When LiNi2AlO4 (space group No. 65) is calculated with PBE+U, the maximum local moment m_max is 1.67 μB, the magnetization is 0.00 T and the FM stabilisation energy against the most favourable competing order is -96 meV per magnetic atom.
When LiAlSi3O8 (space group No. 81) is calculated with DFT-r2SCAN, the calculated energy gap is 6.25 eV.
We ran DFT-r2SCAN on Ti2Pd2In (space group P4/mbm) and found that its compression modulus is 145 GPa.
When Sr2MnSbO6 (space group No. 87) is calculated with r2SCAN+U, the E_form is -2.53 eV atom⁻¹.
We ran DFT-r2SCAN on Na2MnF4 (space group No. 1) (remark: the magnetic order is undecided) and found that its net magnetization is 0.24 Bohr magnetons per atom.
When barium monoferrite (space group No. 162) is calculated with DFT-PBE, the maximum local moment m_max is 3.15 μB, the magnetization is 0.00 T and the FM stabilisation energy against the most favourable competing order is -672 meV per magnetic atom. Measurements on BaFe2O4 (gamma, stuffed tridymite, orthorhombic Cmc2_1, Cmc21) find an ordered moment of 3.74 μB (for Fe, 300 K, neutron powder diffraction).
When Y3C6S2 (space group P-3m1) is calculated with DFT-r2SCAN, the volume per atom is 14.5 Å3/atom.
We ran DFT-r2SCAN on NbW (space group No. 227) and found that its E_form is -0.06 eV atom⁻¹.
When KNaMoO4 (space group No. 1) is calculated with DFT-r2SCAN, the net magnetization is 0.00 Bohr magnetons per atom.
We ran DFT-PBE on ReFe3B2 (space group No. 191) and found that its ρ_calc is 10.80 g cm⁻³, its energy relative to competing phases is 244 meV atom⁻¹, its cohesive energy per atom is 5.90 eV atom⁻¹ and its density of states at the Fermi energy is 0.70 per eV per atom.
When Co4Be3As (space group No. 229) is calculated with DFT-PBEsol, the volume per atom is 9.2 Å3/atom.
We ran DFT-HSE06 on RbLuSiO4 (space group No. 4) and found that its calculated energy gap is 6.24 eV.